DFT-r2SCAN run on BLiO4Zn2 (No. 7) finished: formation energy = -2.08 eV per atom
DFT-r2SCAN run on LaNi2Al2 (P-3m1) finished: magnetic moment = 0.00 μB per atom
DFT-PBE run on copper(II) metasilicate (No. 51) finished: magnetic moment = 0.00 μB per atom
r²SCANh run on strontium yttrium tantalate (No. 148) finished: formation energy = -3.47 eV per atom
r²SCAN+U run on Ac4Mn3NiO12 (No. 83) finished: largest atomic moment = 3.43 μB, magnetisation = 0.61 T, size of the spin polarisation at Fermi level = 100 %, lead of parallel spins over the best other order = 50 meV per magnetic atom
DFT-r2SCAN run on Ti3Ru3Rh2Ge2 (P4/nmm) finished: formation energy = -0.77 eV per atom
HSEsol run on Cl3Cs2I3Pd (No. 160) finished: magnetic moment = 0.00 μB per atom
GW (G₀W₀@r²SCAN) run on Br5Cs2NbO (No. 129) finished: calculated band gap = 3.93 eV
PBE0 run on Li3BO3 (R3m) finished: formation energy = -2.31 eV per atom
DFT-PBE run on AlSc3 (No. 194) finished: largest atomic moment = 0.20 μB, magnetisation = 0.12 T, size of the spin polarisation at Fermi level = 21 %, lead of parallel spins over the best other order = 3 meV per magnetic atom
r²SCAN+rVV10 run on AgCl4Ni (No. 10) finished: formation energy = -0.82 eV per atom
r²SCAN+rVV10 run on C5Cl5 (No. 8) finished: formation energy = 0.03 eV per atom; vs expt.: C6Cl6 (P21/c): formation enthalpy -127.6 kJ/mol (298 K, quoted from CRC Handbook)